Q: What does DD-r²SCANH with spin-orbit coupling give for ordered Cd<sub>0.5</sub>Zn<sub>0.5</sub>Te [I-42d, tetragonal]?
A: The theoretical energy band gap is 1.78 eV.

Q: What does G0W0@r²SCAN give for 6H-perovskite Ir<sub>2</sub>NiBa<sub>3</sub>O<sub>9</sub> (start: r²SCAN)?
A: The quasiparticle renormalization factor Z at E<sub>F</sub> from G₀W₀ on top of r²SCAN is 0.52, the quasiparticle band narrowing at the Fermi energy (G₀W₀ on top of r²SCAN) is 0.00 % and the G0W0 occupied bandwidth (r2SCAN starting point) is 8.13 eV.

Task: estimate the linear response in r²SCAN result for MgPt7 [Fm-3m].
Answer: dimensionless e-ph coupling constant 0.47

Experimentally, CdSe (hexagonal, P63mc) has a thermal conductivity of 6.9 W/(m K) (single crystal, along c). Experimentally, CdSe (hexagonal, point group 6mm, P63mc) has a thermal conductivity of 6.2 W/(m K) (single crystal, in the basal plane, 293 K).
Task: estimate the r²SCAN+rVV10 result for CdSe [P3221].
Answer: lattice contribution to the thermal conductivity along a at 300 K (Boltzmann transport, r2SCAN functional) 0.70 W/mK, lattice contribution to the thermal conductivity along b at 300 K (Boltzmann transport, r2SCAN meta-GGA) 0.70 W/mK, phonon thermal conductivity along the c axis at 300 K from r2SCAN Boltzmann transport calculations 0.79 W/mK, r2SCAN BTE mean free path Λ<sub>50</sub> at 50% thermal conductivity accumulation at 300 K 2.8 nm, lattice contribution to the thermal conductivity at 300 K (directional average, single isotope per element, r2SCAN + BTE) 0.73 W/mK and Γ<sub>4ph</sub>/Γ<sub>total</sub> of heat-carrying phonons at 300 K (r2SCAN, BTE) 30.0 %

As measured, ZrSrO3 (Pnma) has a thermal conductivity of 0.0226 W/(cm K) (ceramic, 298.2 K, 88% dense).
Q: What does Boltzmann equation in r²SCAN give for orthorhombic ZrSrO<sub>3</sub> [Pnma, orthorhombic]?
A: The r2SCAN BTE coherent share of κ<sub>lat</sub> at 300 K is 16.00 %, the ratio of maximum to minimum directional lattice thermal conductivity at 300 K from the Boltzmann transport equation with the r2SCAN functional is 1.06, the minimum over directions of the lattice thermal conductivity κ<sub>l</sub> at 300 K from r2SCAN Boltzmann transport is 3.67 W/mK, the average phonon linewidth-to-frequency ratio at 300 K from the Boltzmann transport equation with r2SCAN is 3.20 % and the BTE-calculated mean phonon thermal conductivity κ<sub>ph</sub> at 300 K using the r²SCAN functional is 3.76 W/mK.

Task: estimate the HSE06 result for Li2CdGeTe4 [I-42m].
Answer: theoretical min. direct gap 1.61 eV

Q: What does r²SCAN, from the optical spectrum give for Ir<sub>6</sub>Ba<sub>5</sub>O<sub>18</sub> [Im-3, cubic]?
A: The ω<sub>p</sub>,intra is 0.65 eV.

Q: What does HSE06, with a core hole give for Bi<sub>5</sub>LaO<sub>9</sub> [Cm, monoclinic]?
A: The largest O 1s core-level shift between sites in HSE06 is 1.30 eV.

Task: estimate the r²SCAN result for Zn<sub>5</sub>Cu<sub>4</sub>La<sub>2</sub> [Fmmm, orthorhombic].
Answer: volume 17.6 Å³ per atom

In the lab, AgInO2 (R-3m) shows a volume of 14.63 Å³/atom (diffraction).
Task: estimate the r²SCAN result for delafossite AgInO2 [R-3m].
Answer: volume 14.8 Å³ per atom

Task: estimate the r²SCAN result for a (310)-oriented C<sub>5</sub>N<sub>4</sub> surface [I-4, tetragonal].
Answer: surface energy σ 2.13 J m-2

Q: What does r²SCAN, intrinsic part, bands filled at 300 K give for CdSb2 [P-3m1]?
A: The r2SCAN SHC is 448 ħ/e S/cm and the SHC for spin along the spin-current direction (r2SCAN) is 186 ħ/e S/cm.